Calculated properties

DFT-r2SCAN run on triclinic YAu3O6 in P-1 finished: mean atomic volume = 13.5 A^3/atom
DFT-r2SCAN run on Ba2TaO5 in P1 finished: mean atomic volume = 15.9 A^3/atom
DFT-HSE06 run on monoclinic Y2FeMoO6 in P21/c finished: mean atomic volume = 11.8 A^3/atom
DFT-r2SCAN run on orthorhombic FeIr4Al2B in Amm2 finished: mean atomic volume = 12.8 A^3/atom
r2SCAN+rVV10 run on orthorhombic Cu4OI2 in Cmme finished: mean atomic volume = 21.0 A^3/atom
DFT-HSE06 run on orthorhombic Y3MoN5 in Pnma finished: mean atomic volume = 15.1 A^3/atom
DFT-r2SCAN run on tetragonal Ag2CdGeO4 in P4/nbm finished: mean atomic volume = 13.8 A^3/atom
DFT-r2SCAN run on orthorhombic ZrO2 in Cmcm finished: mean atomic volume = 15.3 A^3/atom [experiment: ZrO2 (P21/c): volume = 11.88 Å³/atom (diffraction)]
r2SCAN+rVV10 run on trigonal Cu4WSe5 in P3 finished: mean atomic volume = 19.4 A^3/atom
r2SCAN+rVV10 run on Hg3BeS4 in R-3 finished: mean atomic volume = 20.3 A^3/atom
r2SCAN+rVV10 run on orthorhombic Ca5CAs2 in Pmc21 finished: mean atomic volume = 25.0 A^3/atom
DFT-r2SCAN run on orthorhombic Y2Ga3 in Immm finished: mean atomic volume = 21.6 A^3/atom
r2SCAN+U run on triclinic ErNi2ScO5 in P-1 finished: mean atomic volume = 10.7 A^3/atom
DFT-r2SCAN run on orthorhombic Ba3FeWN5 in Pnma finished: mean atomic volume = 19.4 A^3/atom
r2SCAN+rVV10 run on cubic Ga4Bi3Sb in P-43m finished: mean atomic volume = 30.7 A^3/atom
DFT-r2SCAN run on triclinic CsSrSi2NH6F22 in P1 finished: mean atomic volume = 13.2 A^3/atom
r2SCAN+U run on rhombohedral MgZn4Fe2O8 in R3m finished: mean atomic volume = 11.6 A^3/atom
DFT-r2SCAN run on Ca2MgS3 in Pnma finished: mean atomic volume = 22.9 A^3/atom
r2SCAN+rVV10 run on triclinic Bi7CoO6(BO3)4 in P1 finished: mean atomic volume = 14.9 A^3/atom
DFT-r2SCAN run on monoclinic Nb3Ge5 in C2/c finished: mean atomic volume = 16.8 A^3/atom
DFT-r2SCAN run on SrZr2O5 in Fddd finished: mean atomic volume = 13.9 A^3/atom
DFT-r2SCAN run on triclinic In5AlO4 in P-1 finished: mean atomic volume = 16.6 A^3/atom
r2SCAN+rVV10 run on orthorhombic MgZnSe2 in Pmn21 finished: mean atomic volume = 24.2 A^3/atom
DFT-r2SCAN run on monoclinic Sc3GaO4 in P21/c finished: mean atomic volume = 12.7 A^3/atom
r2SCAN+rVV10 run on monoclinic Co2TaTe2 in P2/m, without spin polarization finished: mean atomic volume = 19.3 A^3/atom
DFT-r2SCAN run on MoP2O6 in P21/m finished: mean atomic volume = 14.3 A^3/atom
r2SCAN+rVV10 run on monoclinic CrHfTiO7 in C2 finished: mean atomic volume = 14.8 A^3/atom
DFT-r2SCAN run on orthorhombic Nb2HgZn2Al2Si2 in Cmcm finished: mean atomic volume = 16.4 A^3/atom
r2SCAN+rVV10 run on rhombohedral MgAl2Se4 in R-3m finished: mean atomic volume = 23.9 A^3/atom
DFT-r2SCAN run on monoclinic Au2GeMoO6 in P21/m finished: mean atomic volume = 14.1 A^3/atom
DFT-r2SCAN run on TlCu3Ti2S5 in Cmcm finished: mean atomic volume = 17.7 A^3/atom
DFT-r2SCAN run on orthorhombic AuAl5Si4 in Pmm2 finished: mean atomic volume = 18.4 A^3/atom